Simulation summary

GeO2 (germania) (I4_1/amd), same cell size and shape as TiO2 by PBE0 => theoretical electronic band gap 3.97 eV; vs measured: unstrained GeO2 (rutile, P42/mnm): band gap = 4.68 eV
GaAl2BN4 (P-6m2) by MACE-MPA-0+D3(BJ) (machine-learned potential) (remark: doubtful: it relaxed to a cell whose proportions differ from the given one's by over 8%) => Hill shear modulus 22.50 GPa, aggregate Young's modulus Y (VRH) 61.82 GPa, C11 321.6 GPa, C12 298.1 GPa, C13 18.46 GPa, C33 15.67 GPa
YbZnS2 (R-3m) by MACE-MPA-0 (machine-learned potential) => average volume per atom 19.4 Å³/atom
AlZrCN (P4/mmm), (001) plane strained biaxially by -0.75% by PBEsol => wavenumber of the lowest-lying optical phonon at the Brillouin zone centre (negative if imaginary) 51.66 1/cm
Ba3Sn2O7 (I4/mmm) by PET-OMat-S (machine-learned potential) => average volume per atom 16.1 Å³/atom
NbRu (P-6m2) by PBE => density of electronic states g(E) within roughly 0.2 eV on either side of the Fermi level 1.185 states/eV per atom, average band velocity magnitude at EF 4.026 10⁵ m/s
Sb2Se3 (antimony triselenide) (P2_1/m) by PBEsol (remark: doubtful: the gap is so narrow that the bands may be crossed or inverted) => theoretical electronic band gap 0.13 eV; vs measured: Sb2Se3 (phase not stated): band gap = 1.2 eV (direct, approximate)
ordered Zr0.5Ti0.5O2 (Cmmm), (100) plane strained biaxially by +1.6% by LDA => theoretical Eg (direct) 2.055 eV; vs measured: unstrained Zr0.5Ti0.5O2 (alloy, Pbcn): band gap = 3.65 eV (diffuse reflectance at room temperature)
InSc2BN4 (Cm) by GW (G₀W₀@PBE) => theoretical electronic band gap 1.45 eV
BaSrSbCl (P4/mmm) by PET-OMat-S (machine-learned potential) => Hill shear modulus 15.49 GPa, aggregate Young's modulus Y (VRH) 39.25 GPa, C11 49.03 GPa, C12 26.93 GPa, C13 7.62 GPa, C33 70.28 GPa
ordered PbS0.5Se0.5 (C2/m) by PBEsol (remark: doubtful) => me* 0.13 mₑ
HAlO2, sheet, +1.2% in-plane uniaxial strain perpendicular to the shortest lattice vector by PBE => CBM depth below vacuum 1.45 eV
InGa3Se4 (P3m1), -1.2% uniaxial strain along [11-20] by PBE+D3(BJ) => average volume per atom 25.4 Å³/atom
TiSiO4 (titanium orthosilicate) (F-43m) by PBEsol (remark: doubtful) => a 7.908 angstrom, Ti-site bond length averaged over the 4 nearest neighbours 1.797 angstrom
ZnCdIn4O8 (F-43m) by PBE => a 9.174 angstrom, density 6.581 g/cc, avg. NN distance rNN 2.152 angstrom
ordered GaP0.25As0.75 (Pm) by GFN1-xTB (tight binding) => average volume per atom 23.6 Å³/atom
Li2LaPb (Fm-3m) by PBE => density 6.594 g/cc, avg. NN distance rNN 3.088 angstrom, a 7.131 angstrom, La-site bond length averaged over the 8 nearest neighbours 3.088 angstrom
InPS4 (I-4) by PBE => ΔEf -0.38 eV atom⁻¹
LaPO4 (lanthanum orthophosphate) (Cmcm) by SevenNet-0 (machine-learned potential) (remark: without LO-TO splitting) => highest Γ-point phonon frequency 1073 1/cm; vs measured: LaPO4 (P21/c): highest zone-centre phonon = 1092 cm⁻¹ (powder, 295 K, infrared absorption)
Ge2SbAuTe5 (P3m1), (0001) plane strained biaxially by +1% by PET-OMat-S (machine-learned potential) => average volume per atom 28.3 Å³/atom
CuHg3 (Pm-3m) by PBE => density of electronic states g(E) within roughly 0.2 eV on either side of the Fermi level 0.337 states/eV per atom, average band velocity magnitude at EF 10.94 10⁵ m/s
Ba2FeWO6 (Fm-3m) by LDA => density of electronic states g(E) within roughly 0.2 eV on either side of the Fermi level 0.220 states/eV per atom, spin polarization near EF -100 %, maximum atom-resolved spin moment 3.579 Bohr magnetons; vs measured: Ba2FeWO6 (I4/m): ordered moment = 3.49 μB (for Fe, 10 K, neutron powder diffraction)
NiCu2Zn (P4/mmm), +1.6% uniaxial strain along [110] by PBE => density of electronic states g(E) within roughly 0.2 eV on either side of the Fermi level 0.286 states/eV per atom, average band velocity magnitude at EF 6.351 10⁵ m/s, strain energy per atom 1.413 meV atom⁻¹, uniaxial stress (+ tensile, − compressive) 2.587 GPa
Co5NiSi3 (Amm2) by MACE-MPA-0 (machine-learned potential) => ΔEf -0.38 eV atom⁻¹